| Formula | Symmetry | System | Theory | Remark | Result | experiment |
|---|---|---|---|---|---|---|
| UO3 | P6/mmm | - | SCAN+rVV10 | - | ΔEf -3.11 eV per atom | UO3 (phase not stated): formation enthalpy -1263.6 kJ/mol (298 K) |
| GeO2 | P2_1/c | - | DSH | - | calculated bandgap energy 8.19 eV | GeO2 (amorphous): optical gap 5.63 eV |
| Fe3Mn | P-6m2 | - | r2SCAN meta-GGA | doubtful: it includes the strain energy of another functional's geometry | ΔEf 0.60 eV per atom | - |
| Co4N | Pm-3m | at 16 GPa | SCAN | - | spectral reflectance at 589 nm 51.65 %; n(589 nm) 2.798; extinction coefficient at 589 nm 2.953; n(193 nm) 1.528; extinction coefficient at 193 nm 2.047 | - |
| GePb5S3Se3 | P4/mmm | keeping the Pb5SnSe3S3 lattice | PET-MAD-S 1.6 (machine-learned potential) | - | B0 47 GPa | - |
| GeMn2Sn | P4/mmm | - | r2SCAN meta-GGA | not the ground state; doubtful: it includes the strain energy of another functional's geometry | ΔEf 0.30 eV per atom | - |
| BGaN2 | P-6m2 | external pressure of 1 GPa | r²SCAN+D3(BJ) | doubtful | direction-averaged hole mass mh (harmonic mean) 0.512 m_0 | - |
| Mg2Pt4B | Cmmm | -3% biaxial strain in the (001) plane, other dimensions held | r2SCAN meta-GGA | - | average nearest-neighbor distance 2.242 Å; minimum first-shell distance around Pt 2.023 Å; longest Pt–neighbour distance in the first coordination sphere 2.105 Å | - |
| C4GeSi4Sn | Cm | under biaxial strain of -1.2% in the (010) plane | r2SCAN meta-GGA | - | DOS within ~0.2 eV of EF 0.069 states/eV per atom; E(ε) − E(0) 4.439 meV atom⁻¹; mean biaxial stress (tension positive) -4.379 GPa | - |
| Co2CuIn2 | I4/mmm | uniaxially strained by +1.2% along [100] | GGA-PBEsol | - | total magnetic moment per atom 0.60 μ_B/atom | - |
| Ag6GaZn | P-6m2 | - | r²SCAN+D3(BJ) | doubtful: the k-mesh, or the interpolation on it, may be too coarse | DOS within ~0.2 eV of EF 0.283 states/eV per atom | - |
| TiNb15 | Pm-3m | +2.4% biaxial strain in the (110) plane, other dimensions held | HISS | - | DOS within ~0.4 eV of EF 1.213 states/eV per atom; E(ε) − E(0) 22.43 meV atom⁻¹; mean biaxial stress (tension positive) 8.123 GPa | - |
| Cd2Hg2SeTe3 | P1 | - | GGA-PBEsol | - | energy difference ΔE with respect to the Amm2 ordered configuration 2.524 meV atom⁻¹ | - |
| HLi | P6_3/mmc | - | HSE06 hybrid DFT | - | calculated bandgap energy 2.77 eV | - |
| NbS2 | P-6m2 | - | TM | - | DOS within ~0.2 eV of EF 0.895 states/eV per atom; average vF 2.298 10⁵ m/s | - |
| AgAl2Cu2Rh3 | Pmmm | - | MACE-MPA-0 (machine-learned potential) | - | B0 168 GPa | - |
| CLu5Se4 | I4/m | - | GGA-PBEsol | without LO-TO splitting | highest phonon wavenumber at q = 0 (without LO–TO splitting) 469 cm⁻¹ | - |
| Ga2TeSe | P-6m2 | - | DFT-LDA | - | average volume per atom 26.1 Å³ per atom | - |
| OsS2 | Pnnm | keeping the FeS2 lattice | TPSS | - | calculated minimum direct band gap 1.561 eV | - |
| wurtzite HgTe | P6_3mc | - | PET-OMat-S (machine-learned potential) | - | B0 32 GPa | HgTe (F-43m): bulk modulus 42.3 GPa |
| Cu3Ni3Ti2 | R32 | - | MACE-MPA-0 (machine-learned potential) | - | ΔEf -0.25 eV per atom | - |
| CuF4In | P-43m | external pressure of 4 GPa | PET-MAD-S 1.6 (machine-learned potential) | - | average volume per atom 15.6 Å³ per atom | - |
| C8H9NOS | P-1 | - | HSE06+D3 | - | calculated bandgap energy 4.59 eV | - |
| Al2LaO6Sc | Imm2 | - | vdW-DF | - | direction-averaged hole mass mh (harmonic mean) 1.148 m_0 | - |
| BaF6Ir | R-3m | uniaxially strained by -1.5% along [11-20] | GGA-PBEsol | - | average volume per atom 14.5 Å³ per atom | unstrained BaF6Ir (R-3): volume 14.38 Å³/atom (293 K, diffraction) |
| Ag2BaCuIn | I4mm | uniaxially strained by -3% along [001] | r2SCAN meta-GGA | - | DOS within ~0.2 eV of EF 0.388 states/eV per atom; E(ε) − E(0) 2.967 meV atom⁻¹; axial stress under uniaxial loading (tensile positive) -1.412 GPa | - |
| Sn4Si7C | Pm | - | SG4 | - | DOS within ~0.4 eV of EF 0.158 states/eV per atom | - |
| BeHg3S4 | P-43m | - | r2SCAN meta-GGA | - | second-order elastic constant C44 31.35 GPa; ν (Hill average) 0.348; longitudinal sound velocity vl (polycrystalline) 3.778 km s⁻¹; polycrystalline shear wave velocity 1.824 km s⁻¹; elastic Debye temperature θD 215.9 K | - |
| Pb4STe3 | R-3m | - | r2SCAN meta-GGA | - | unit cell dimension a 4.523 Å; unit cell dimension c 88.45 Å; density 7.907 g/cm³; average nearest-neighbor distance 3.183 Å; minimum first-shell distance around Te 3.245 Å; longest Te–neighbour distance in the first coordination sphere 3.257 Å | - |
| AuPt9Sn2 | P4/mmm | under biaxial strain of +3% in the (001) plane | GGA-PBEsol | - | average volume per atom 16.1 Å³ per atom | - |
| C4H10S | P1 | - | rVV10 | - | density 1.111 g/cm³; average nearest-neighbor distance 1.134 Å; mean distance between the S site and its first-shell neighbors 1.354 Å | - |
| Cd4MgS4Te | Imm2 | - | GGA-PBEsol | without LO-TO splitting | highest phonon wavenumber at q = 0 (without LO–TO splitting) 338 cm⁻¹ | - |